DFT results

Hf4RuRh3 (Amm2) by hybrid DFT (HSE06) (remark: doubtful: it includes the strain energy of another functional's geometry) → formation energy -1.0 eV/atom
Ti2Al3Pt3 (R-3m), 2/2 SL by DFT (r2SCAN) → density 10.38 g/cm³, mean distance to the nearest neighbour 2.650 Å, lattice constant a 5.569 Å, lattice constant c 27.23 Å, mean distance from Al to its 12 nearest neighbours 2.795 Å, mean distance from Pt to its 12 nearest neighbours 2.779 Å
EuGe2-type barium disilicide by DFT (PBEsol) → volume 25 Å³/atom [experiment: volume 25.20 Å³/atom (diffraction)]
CdHgMg4S2Te3Se (Cm), 2 + 2 superlattice by hybrid DFT (HSE06) → formation energy -1.0 eV/atom
MnRh5 (Cmmm) by DFT (r2SCAN) → magnetic moment 0.3 μB/atom
SrRhNiSb2 (P4/nmm) by AM05 → density of states within about 0.4 eV of the Fermi level 0.621 states/eV per atom
wurtzite magnesia (P6_3mc) by DFT (PBEsol) → shear modulus (Hill average) 41.29 GPa, Young's modulus (Hill average) 110.3 GPa, elastic constant C11 190.9 GPa, elastic constant C12 101.9 GPa, elastic constant C13 97.00 GPa, elastic constant C33 106.0 GPa [experiment: MgO (Fm-3m): shear modulus 131 GPa, Young's modulus 300 GPa (298 K)]
Cs3Rb3TeSe5 (P31m), 2 + 2 superlattice by PET-OMat-S+D3(BJ) (machine-learned potential) → formation energy -0.9 eV/atom
Cs2KCu3AsP (R3m) by DFT (r2SCAN) → hole mass (harmonic mean over directions) 1.420 m_e
ScInN2 (Cmmm), 1/1 SL by SCAN → onset of strong absorption (10 per μm) 3.400 eV, reflectance at 589 nm 20.14 %, refractive index at 589 nm 2.628, extinction coefficient at 589 nm 0.000, refractive index at 193 nm 2.063, extinction coefficient at 193 nm 2.096
Li2AgSb (F-43m) by DFT (r2SCAN) → volume 18 Å³/atom [experiment: volume 17.83 Å³/atom (diffraction)]
AlB2-type niobium diboride (P6/mmm) by DFT (PBEsol) → volume 9 Å³/atom
Cu6TiIn (P2_1/m), 2/2 SL by DFT (r2SCAN) → density of states within about 0.4 eV of the Fermi level 0.382 states/eV per atom
V2RuPt (Pmmm), 2/2 SL by DFT (r2SCAN) → formation energy -0.4 eV/atom
Li2MnBr2Cl2 (Pmm2), 2/2 SL by DFT (PBEsol) → density 3.389 g/cm³, mean distance to the nearest neighbour 2.561 Å, lattice constant a 3.711 Å, lattice constant b 10.61 Å, lattice constant c 7.458 Å, mean distance from Br to its 4 nearest neighbours 2.666 Å
Au4TiCu (C2/m), 2 + 2 superlattice by DFT (PBEsol) → formation energy -0.2 eV/atom
TiMoS2Se2 (P3m1) by hybrid DFT (HSE06) (remark: doubtful: it includes the strain energy of another functional's geometry) → formation energy -1.0 eV/atom
TaNbNi3 (P2_1/m), 2/2 SL by DFT (PBEsol) → volume 13 Å³/atom
CsCl-type NdCd by MVS → density of states within about 0.4 eV of the Fermi level 2.760 states/eV per atom, spin polarisation near the Fermi level 76.99 %, largest spin moment on one atom 3.487 μB
ZrSnS2TeSe (Pm), 2/2 SL by rVV10 → density of states within about 0.4 eV of the Fermi level 0.283 states/eV per atom
CdHgOTe (I2_12_12_1), 1/1 SL by DFT (r2SCAN) → reflectance at 589 nm 35.21 %, refractive index at 589 nm 3.098, extinction coefficient at 589 nm 1.528, refractive index at 193 nm 1.787, extinction coefficient at 193 nm 1.824
La2Y2Mg2AlGa (Pma2), 2/2 SL by DFT (r2SCAN) → density 4.578 g/cm³, mean distance to the nearest neighbour 3.177 Å, lattice constant a 5.307 Å, lattice constant b 10.62 Å, lattice constant c 7.736 Å, mean distance from Al to its 13 nearest neighbours 3.400 Å
Zr2Ti2Mn3Rh (P4/mmm), 4/4 SL by DFT (r2SCAN) (remark: doubtful) → reflectance at 589 nm 48.71 %, refractive index at 589 nm 2.905, extinction coefficient at 589 nm 2.721, refractive index at 193 nm 1.145, extinction coefficient at 193 nm 2.246
CsAg2IBrCl (Amm2), 1/1 SL by DFT (PBEsol) → electron effective mass 0.33 m_e